{"compound": "C19H15NO2S", "space_group": "P-1, No. 2", "method": "HSE06", "theoretical least direct gap [eV]": 2.93, "theoretical band gap with spin-orbit coupling [eV]": 2.93}
{"compound": "MnPt3O8", "space_group": "R-3m, No. 166", "method": "HSE06", "theoretical least direct gap [eV]": 2.70, "theoretical band gap with spin-orbit coupling [eV]": 2.66}
{"compound": "KNaPb2As2", "space_group": "P3m1, No. 156", "method": "HSE06", "theoretical least direct gap [eV]": 0.79, "theoretical band gap with spin-orbit coupling [eV]": 0.32, "theoretical least direct gap with spin-orbit coupling [eV]": 0.39}
{"compound": "AlSb2Se2Cl4", "space_group": "P-1, No. 2", "method": "HSE06", "theoretical least direct gap [eV]": 1.83, "theoretical band gap with spin-orbit coupling [eV]": 1.61, "theoretical least direct gap with spin-orbit coupling [eV]": 1.70}
{"compound": "RbLi2PbF5", "space_group": "P4/mmm", "method": "HSE06", "theoretical least direct gap [eV]": 5.98, "theoretical band gap with spin-orbit coupling [eV]": 5.66, "theoretical least direct gap with spin-orbit coupling [eV]": 5.66}
{"compound": "CrTiVO6", "space_group": "P42nm", "method": "HSE06", "theoretical least direct gap [eV]": 1.93}
{"compound": "Ag2PbHgCl6", "space_group": "R3, No. 146", "method": "HSE06", "theoretical least direct gap [eV]": 3.28, "theoretical band gap with spin-orbit coupling [eV]": 2.89, "theoretical least direct gap with spin-orbit coupling [eV]": 3.15}
{"compound": "C9H13N5O3", "space_group": "P-1, No. 2", "method": "r2SCAN+rVV10", "theoretical least direct gap [eV]": 3.42}
{"compound": "CsKCaI4", "space_group": "I4mm", "method": "HSE06", "theoretical least direct gap [eV]": 4.82, "theoretical band gap with spin-orbit coupling [eV]": 4.47, "theoretical least direct gap with spin-orbit coupling [eV]": 4.50}
{"compound": "CrSb2S4Br", "space_group": "C2/m, No. 12", "method": "HSE06", "theoretical least direct gap [eV]": 1.66, "theoretical band gap with spin-orbit coupling [eV]": 1.64}
{"compound": "double perovskite Cs2NaBiCl6", "method": "HSE06", "theoretical least direct gap [eV]": 4.87, "theoretical band gap with spin-orbit coupling [eV]": 3.72, "theoretical least direct gap with spin-orbit coupling [eV]": 4.04, "measured": "optical gap = 3.42 eV (UV-vis absorption)"}
{"compound": "KCa2(HPO4)(H2PO4)3·2H2O", "space_group": "P1, No. 1", "method": "GW (G0W0 from r2SCAN)", "theoretical least direct gap [eV]": 9.03, "quasiparticle weight at valence top": 0.81, "quasiparticle weight at conduction bottom": 0.88}
{"compound": "Zn3P2S8", "space_group": "P-3m1", "method": "HSE06", "theoretical least direct gap [eV]": 2.98, "theoretical band gap with spin-orbit coupling [eV]": 2.95, "measured": "Zn3P2S8 (P-4n2): band gap = 3.12 eV (optical); Zn3P2S8 (cubic): band gap = 3.3 eV"}
{"compound": "C9H9BrCuN5", "space_group": "P-1", "method": "r2SCAN+rVV10", "theoretical least direct gap [eV]": 2.50}
{"compound": "BaInNbO5", "space_group": "C2/c, No. 15", "method": "HSE06", "theoretical least direct gap [eV]": 4.07, "theoretical band gap with spin-orbit coupling [eV]": 4.07}
{"compound": "ZnAu2(CN)8·8H2O", "space_group": "P-1, No. 2", "method": "r2SCAN+rVV10", "theoretical least direct gap [eV]": 3.99, "theoretical band gap with spin-orbit coupling [eV]": 3.98}